Simulation summary

When Cl6 Cs2 In1 Li1 [Fm-3m, #225] (at 1 GPa) is calculated with r²SCAN, the a-axis lattice constant is 10.21 Å, the mass density is 3.743 g/cm3, the mean NN distance is 2.747 Å and the In-site bond length averaged over the 6 nearest neighbours is 2.524 Å.

When As1 Sc2 Se1 [C2/m, #12] is calculated with r²SCAN, the a-axis lattice constant is 5.471 Å, the unit-cell parameter b is 5.456 Å, the c-axis lattice parameter is 5.460 Å, the mass density is 4.968 g/cm3, the mean NN distance is 2.728 Å and the avg. distance from As to its 6 NNs is 2.731 Å.

We ran r²SCAN on Au1 Ba2 In3 [Cm, #8] (-1.5% biaxial strain in the (001) plane) and found that its a-axis lattice constant is 11.73 Å, its unit-cell parameter b is 4.990 Å, its c-axis lattice parameter is 8.350 Å, its mass density is 7.377 g/cm3, its mean NN distance is 3.099 Å and its d_min(In–first shell) is 2.896 Å.

When Cd3HgZn2S6 [P3m1] is calculated with r²SCAN, the a-axis lattice constant is 4.031 Å, the c-axis lattice parameter is 20.00 Å, the mass density is 5.079 g/cm3 and the mean NN distance is 2.438 Å.

When Ba2 In3 Mg1 [Cm, #8] (-0.75% biaxial strain in the (001) plane) is calculated with r²SCAN, the a-axis lattice constant is 12.20 Å, the unit-cell parameter b is 5.196 Å, the c-axis lattice parameter is 8.621 Å, the mass density is 5.442 g/cm3, the mean NN distance is 3.199 Å and the d_min(Ba–first shell) is 3.543 Å.

We ran r²SCAN on Ge1 Si2 [Imma, #74] (at 6 GPa) and found that its a-axis lattice constant is 3.821 Å, its unit-cell parameter b is 11.46 Å, its c-axis lattice parameter is 5.401 Å, its mass density is 3.617 g/cm3, its mean NN distance is 2.324 Å and its d_min(Ge–first shell) is 2.354 Å.

We ran r²SCAN on MoSi2-type Au2Al and found that its a-axis lattice constant is 3.337 Å, its mass density is 14.23 g/cm3 and its mean NN distance is 2.732 Å.

When ordered Rb0.5Na0.5ZnAs [P4mm, #99] is calculated with HSE, the a-axis lattice constant is 4.240 Å, the c-axis lattice parameter is 8.349 Å, the mass density is 4.304 g/cm3, the mean NN distance is 2.806 Å and the avg. distance from Zn to its 4 NNs is 2.607 Å.

When ordered Sc0.25Ga0.25Al0.5N [P3m1, #156] (-1% uniaxial strain along [0001]) is calculated with r²SCAN, the a-axis lattice constant is 3.225 Å, the c-axis lattice parameter is 10.30 Å, the mass density is 4.022 g/cm3, the mean NN distance is 1.925 Å, the d_min(Sc–first shell) is 2.008 Å and the distance from scandium to the furthest atom in its first coordination sphere is 2.149 Å.

Measurements on unstrained Sc2O3 (monoclinic, C2/m) find a density of 4.163 g/cm³. We ran r²SCAN on B-type Sc2O3 [C2/m] (-0.75% uniaxial strain along [001]) and found that its a-axis lattice constant is 13.28 Å, its unit-cell parameter b is 3.195 Å, its c-axis lattice parameter is 7.936 Å, its mass density is 4.149 g/cm3, its mean NN distance is 2.070 Å and its d_min(O–first shell) is 2.030 Å.

We ran r²SCAN on Be1 Li2 Se4 Si1 [I-4, #82] and found that its a-axis lattice constant is 5.798 Å, its c-axis lattice parameter is 10.02 Å, its mass density is 3.617 g/cm3 and its mean NN distance is 2.327 Å.

In the lab, O3 Rb1 (P21) shows a = 4.363, b = 5.953, c = 5.487 Å (diffraction, on the paper's own axes). When O3 Rb1 [P21, #4] is calculated with r²SCAN, the a-axis lattice constant is 4.269 Å, the unit-cell parameter b is 5.452 Å, the c-axis lattice parameter is 5.883 Å, the mass density is 3.284 g/cm3, the mean NN distance is 1.735 Å and the cell angle beta (conventional cell) is 99.71 °.

Experimentally, unstrained BaO2 (C11, I4/mmm) has a = 3.806, c = 6.841 Å. Experimentally, unstrained BaO2 (tetragonal, I4/mmm) has a density of 5.43 g/cm³. When tetragonal BaO2 (+1.5% uniaxial strain along [001]) is calculated with r²SCAN, the a-axis lattice constant is 3.801 Å, the mass density is 5.592 g/cm3, the mean NN distance is 1.902 Å, the distance from barium to the furthest atom in its first coordination sphere is 2.788 Å and the average strain perpendicular to the loading direction is -0.251 %.

In the lab, N (Pa-3) shows a = 5.66 Å (α, 15 K) and a density of 1.026 g/cm³ (solid, solid, low temperature). When alpha-nitrogen (N) is calculated with HSE06+D3, the a-axis lattice constant is 5.545 Å, the mass density is 1.091 g/cm3, the mean NN distance is 1.102 Å, the d_min(N–first shell) is 1.102 Å and the distance from nitrogen to the furthest atom in its first coordination sphere is 1.102 Å.

Experimentally, HfMo2O8 (C2/c) has a = 11.414, b = 7.91, c = 7.439 Å (powder X-ray diffraction, on the paper's own axes). When monoclinic HfMo2O8 [C2/c, #15] (+3% uniaxial strain along [100]) is calculated with HSE, the a-axis lattice constant is 11.67 Å, the unit-cell parameter b is 7.849 Å, the c-axis lattice parameter is 7.468 Å, the mass density is 5.781 g/cm3, the mean NN distance is 1.816 Å and the d_min(Mo–first shell) is 1.663 Å.

When ordered Hg0.25Zn0.75Se0.5Te0.5 [P3m1, #156] (+3% uniaxial strain along [11-20]) is calculated with r²SCAN, the a-axis lattice constant is 4.224 Å, the c-axis lattice parameter is 13.97 Å, the mass density is 6.106 g/cm3, the mean NN distance is 2.562 Å, the d_min(Te–first shell) is 2.616 Å and the distance from tellurium to the furthest atom in its first coordination sphere is 2.774 Å.

We ran r²SCAN on ordered Si0.5Ge0.5 [P3m1, #156] (+3% biaxial strain in the (0001) plane) and found that its a-axis lattice constant is 4.032 Å, its c-axis lattice parameter is 15.92 Å, its mass density is 3.732 g/cm3, its mean NN distance is 2.413 Å, its d_min(Si–first shell) is 2.404 Å and its distance from silicon to the furthest atom in its first coordination sphere is 2.454 Å.

We ran r²SCAN on Ag1 S4 Sn2 Y1 [P2/m, #10] (+1% uniaxial strain along [001]) and found that its a-axis lattice constant is 6.821 Å, its unit-cell parameter b is 4.011 Å, its c-axis lattice parameter is 7.182 Å, its mass density is 5.035 g/cm3, its mean NN distance is 2.807 Å and its d_min(Y–first shell) is 2.764 Å.

When Ni2 Sb1 Sn1 [P-6m2, #187] is calculated with r²SCAN, the a-axis lattice constant is 3.938 Å, the c-axis lattice parameter is 5.061 Å, the mass density is 8.742 g/cm3, the mean NN distance is 2.552 Å, the d_min(Sn–first shell) is 2.609 Å and the distance from tin to the furthest atom in its first coordination sphere is 2.609 Å.

In experiments on HgI2 (Cmc21), a = 4.734, b = 7.408, c = 13.943 Å (diffraction, on the paper's own axes) and the density is 6.094 g/cm³ (β (yellow, orthorhombic)). When yellow HgI2 [Cmc21, #36] is calculated with HSE06+D3, the a-axis lattice constant is 4.862 Å, the unit-cell parameter b is 7.618 Å, the c-axis lattice parameter is 14.12 Å, the mass density is 5.769 g/cm3, the mean NN distance is 2.627 Å and the d_min(I–first shell) is 2.627 Å.

When BaPbWO6 [P312] (at 6 GPa) is calculated with r²SCAN, the a-axis lattice constant is 5.496 Å, the c-axis lattice parameter is 5.256 Å, the mass density is 7.542 g/cm3, the mean NN distance is 2.024 Å, the d_min(O–first shell) is 1.919 Å and the distance from oxygen to the furthest atom in its first coordination sphere is 2.144 Å.

We ran r²SCAN on MgSc2Hf [P4/mmm] and found that its a-axis lattice constant is 3.253 Å, its c-axis lattice parameter is 8.857 Å, its mass density is 5.186 g/cm3 and its mean NN distance is 3.172 Å.

Experiment gives InAs (F-43m) a density of 5.5 g/cm³ (solid at its melting point). We ran r²SCAN on InAs [P63/mmc] and found that its a-axis lattice constant is 3.984 Å, its c-axis lattice parameter is 6.773 Å, its mass density is 6.769 g/cm3, its mean NN distance is 2.856 Å and its avg. distance from In to its 6 NNs is 2.856 Å.

When PbSn4Te5 [R-3m] is calculated with r²SCAN, the a-axis lattice constant is 4.529 Å, the c-axis lattice parameter is 55.50 Å, the mass density is 6.672 g/cm3 and the mean NN distance is 3.194 Å.

We ran r²SCAN on Al1 P1 S4 [I-4, #82] (-3% biaxial strain in the (001) plane) and found that its a-axis lattice constant is 5.422 Å, its c-axis lattice parameter is 9.005 Å, its mass density is 2.336 g/cm3, its mean NN distance is 2.084 Å, its d_min(P–first shell) is 2.047 Å and its distance from phosphorus to the furthest atom in its first coordination sphere is 2.047 Å.

When MgAg2Cu [I4/mmm] (-1.2% biaxial strain in the (110) plane) is calculated with r²SCAN, the a-axis lattice constant is 4.061 Å, the c-axis lattice parameter is 7.664 Å, the mass density is 7.981 g/cm3, the mean NN distance is 2.792 Å, the d_min(Mg–first shell) is 2.792 Å and the distance from magnesium to the furthest atom in its first coordination sphere is 2.906 Å.

Experimentally, unstrained CdGeP2 (chalcopyrite, I-42d) has a = 5.741, c = 10.775 Å (298 K) and a density of 4.48 g/cm³. When chalcopyrite CdGeP2 [I-42d] (-1% uniaxial strain along [001]) is calculated with HSE, the a-axis lattice constant is 5.782 Å, the c-axis lattice parameter is 10.73 Å, the mass density is 4.573 g/cm3, the mean NN distance is 2.392 Å, the d_min(Cd–first shell) is 2.567 Å and the distance from cadmium to the furthest atom in its first coordination sphere is 2.567 Å.

When Al2 Rh1 Ru2 Ti1 [Cmmm, #65] is calculated with r²SCAN, the a-axis lattice constant is 4.272 Å, the unit-cell parameter b is 12.60 Å, the c-axis lattice parameter is 3.040 Å, the mass density is 8.255 g/cm3 and the mean NN distance is 2.589 Å.

When WNi3 [Pm-3m] is calculated with r²SCAN, the a-axis lattice constant is 3.612 Å, the mass density is 12.69 g/cm3 and the mean NN distance is 2.554 Å.

When Ga2 Na2 O1 Se3 [C2, #5] (+0.5% uniaxial strain along [010]) is calculated with r²SCAN, the a-axis lattice constant is 10.40 Å, the unit-cell parameter b is 6.417 Å, the c-axis lattice parameter is 6.155 Å, the mass density is 4.079 g/cm3, the mean NN distance is 2.200 Å and the d_min(Se–first shell) is 2.395 Å.

We ran r²SCAN on BePbSb2 [I-42d] and found that its a-axis lattice constant is 6.155 Å, its c-axis lattice parameter is 12.39 Å, its mass density is 6.504 g/cm3, its mean NN distance is 2.578 Å, its d_min(Sb–first shell) is 2.464 Å and its distance from antimony to the furthest atom in its first coordination sphere is 2.464 Å.

When AsCl2Br [P1] (at 4 GPa) is calculated with HSE06+D3, the a-axis lattice constant is 3.851 Å, the unit-cell parameter b is 5.240 Å, the c-axis lattice parameter is 5.954 Å, the mass density is 3.684 g/cm3, the mean NN distance is 2.231 Å and the d_min(As–first shell) is 2.192 Å.